Simulation summary

When Sr2InTaO6 in C2/m (+2% biaxial strain in the (100) plane) is calculated with HSE06@PBE, the calculated smallest direct gap is 5.404 eV. Experimentally, unstrained Sr2InTaO6 (P21/c) has a band gap of 3.84 eV (powder, diffuse reflectance).
When ordered AlP<sub>0.5</sub>As<sub>0.5</sub> in R3m is calculated with HSE06@PBE, the calculated smallest direct gap is 2.904 eV.
When LiAgO in C2/c (at 2.5 GPa) is calculated with HSE06, the calculated smallest direct gap is 2.115 eV.
When ordered Zn<sub>0.5</sub>Cd<sub>0.5</sub>SnO<sub>3</sub> in R3 (+3.6% uniaxial strain parallel to [0001]) is calculated with HSE06@PBE, the calculated smallest direct gap is 2.649 eV.
When In<sub>2</sub>Ga<sub>3</sub>AlP<sub>6</sub> in Cm (-3% uniaxial strain parallel to [010]) is calculated with SCAN, the calculated smallest direct gap is 1.541 eV.
We ran LDA (VWN) on ordered W<sub>0.5</sub>Mo<sub>0.5</sub>S<sub>2</sub> in P-6m2 ((0001)-plane biaxial strain: +2.4%) and found that its calculated smallest direct gap is 1.296 eV. In experiments on unstrained W0.5Mo0.5S2 (alloy, 2H, P63/mmc), the smallest direct gap is 1.94 eV (80 K, reflectance spectroscopy).
We ran rev-vdW-DF2 on Zr3GeO8 in P2/m and found that its calculated smallest direct gap is 2.247 eV.
We ran TPSS on AgNbO3 in P4/mbm (+2% biaxial strain in the (001) plane) and found that its calculated smallest direct gap is 0.963 eV. When unstrained AgNbO3 (Pbcm) is measured, the band gap is 2.8 eV (polycrystal, UV-vis absorption).